Simulation summary

GGA-PBEsol gives Cd$_{2}$SeS [P$\bar{4}$m2, No. 115] (-1% uniaxial strain along [100]) a frequency of the lowest Γ-point optical mode (negative values denote imaginary frequencies) of 47.69 1/cm. EAM (force field) gives PdPt [P$\bar{3}$m1, No. 164] a cell volume per atom of 14.9 Å3/atom. r²SCAN gives Mn$_{2}$IrPd [P4/mmm, No. 123] a formation enthalpy of -0.42 eV/atom. PBE+U gives Cs$_{4}$Cr$_{2}$O$_{5}$ [C2/c, No. 15] a calculated band gap on the k-point mesh, which may exceed the true gap (0 if below 0.1 eV) of 1.61 eV. MACE-MPA-0 (machine-learned potential) gives B1 vanadium carbide (at 12 GPa) (remark: without LO-TO splitting) a highest optical phonon frequency at Γ of 507 1/cm. PBE+D3 gives orthorhombic magnesium germanium nitride (+3% biaxial strain in the (100) plane) a cell volume per atom of 12.6 Å3/atom. In experiments on CaSnO3 (Pm-3m), the volume is 12.28 Å³/atom (diffraction). LDA gives cubic calcium stannate a cell volume per atom of 12.5 Å3/atom. Measurements on VH2 (Fm-3m) find a volume of 6.49 Å³/atom (diffraction). LDA gives γ-vanadium dihydride a cell volume per atom of 5.9 Å3/atom. PET-OMat-S (machine-learned potential) predicts that Hg$_{2}$Re$_{2}$O$_{7}$ [Fd$\bar{3}$m, No. 227] has a cell volume per atom of 13.1 Å3/atom. GGA-PBEsol gives rock-salt vanadium nitride an average DOS within approximately ±0.2 eV of the Fermi level of 0.832 states/eV per atom. PW91 predicts that RhGe [Pm-3m] has an average DOS within approximately ±0.2 eV of the Fermi level of 1.197 states/eV per atom and an avg. Fermi velocity v$_{F}$ of 3.341 10⁵ m/s. SevenNet-l3i5 (machine-learned potential) gives PdNiGe$_{2}$ [P2$_{1}$/m, No. 11] a formation enthalpy of -0.37 eV/atom. When unstrained SiC (R3m) is measured, the volume is 10.34 Å³/atom (diffraction). Tersoff (force field) predicts that 4H-silicon carbide (+0.5% biaxial strain in the (0001) plane) has a cell volume per atom of 10.2 Å3/atom. In the lab, Fe0.25Co0.25Ni0.25Pt0.25 (alloy, Fm-3m) shows a saturation moment per atom of 1.464 μB (magnetization isotherm at 50 K). WC predicts that FeCoPtNi [Pmmm, No. 47] has a total magnetic moment per atom of 1.40 μB/atom. GGA-PBEsol gives PbCaHf$_{2}$O$_{6}$ [P4/mmm, No. 123] (at 3 GPa) a cell length a of 5.746 angstrom, a lattice parameter c of 4.062 angstrom, a crystal density of 8.671 g/cm³, a mean nearest-neighbour (NN) spacing of 2.197 angstrom, a shortest center-to-vertex distance in the Ca coordination polyhedron of 2.841 angstrom and a distance from Ca to its farthest first-shell neighbor of 2.873 angstrom. LDA predicts that MnSb [P63/mmc] (remark: doubtful) has an avg. Fermi velocity v$_{F}$ of 2.675 10⁵ m/s. r²SCAN gives NiB [P63/mmc] (+3% biaxial strain in the (0001) plane) an average DOS within approximately ±0.2 eV of the Fermi level of 0.506 states/eV per atom, an avg. Fermi velocity v$_{F}$ of 4.060 10⁵ m/s, an elastic strain energy of 12.55 meV per atom and an avg. in-plane stress (+ = tension) of 8.018 GPa. GGA-PBEsol gives Fe$_{2}$Co$_{3}$Ni$_{3}$ [P$\bar{4}$m2, No. 115] (+1.5% biaxial strain in the (001) plane) a cell length a of 3.556 angstrom, a lattice parameter c of 6.761 angstrom, a crystal density of 9.023 g/cm³, a mean nearest-neighbour (NN) spacing of 2.446 angstrom, a shortest center-to-vertex distance in the Ni coordination polyhedron of 2.447 angstrom and a distance from Ni to its farthest first-shell neighbor of 2.515 angstrom. GGA-PBE gives Ti2MoWCN [Imm2] ((001) plane strained biaxially by +1.5%) a cell length a of 4.259 angstrom, a unit-cell edge length b of 4.341 angstrom, a lattice parameter c of 8.335 angstrom, a crystal density of 8.654 g/cm³, a mean nearest-neighbour (NN) spacing of 2.033 angstrom and a shortest center-to-vertex distance in the C coordination polyhedron of 2.051 angstrom. GGA-PBEsol gives HfTeF$_{2}$ [P4/mmm, No. 123] (+2% biaxial strain in the (001) plane) (remark: without LO-TO splitting) a highest optical phonon frequency at Γ of 359 1/cm. MACE-MPA-0+D3(BJ) (machine-learned potential) gives AgInPt3O8 [R3m] a shear modulus (VRH average) of 30.39 GPa, a Young's modulus (Voigt–Reuss–Hill average) of 84.05 GPa, a stiffness matrix element C11 of 213.1 GPa, a stiffness matrix element C12 of 122.2 GPa, a stiffness matrix element C13 of 80.70 GPa and a stiffness matrix element C33 of 134.8 GPa. GGA-PBE predicts that sodium yttrium fluoride [R$\bar{3}$m, No. 166] (+1% uniaxial strain along [0001]) (remark: doubtful) has a frequency of the lowest Γ-point optical mode (negative values denote imaginary frequencies) of 91.86 1/cm. GGA-PBEsol predicts that SrFBr [P4/nmm] (on the lattice of SrFCl) has a calculated direct gap E$_{g}$,dir of 4.771 eV. r²SCAN gives a 2D form of bismuth sulfide (-1% biaxial strain in its plane) (remark: doubtful) a hole effective mass m$_{h}$* harmonically averaged over directions of 0.619 mₑ.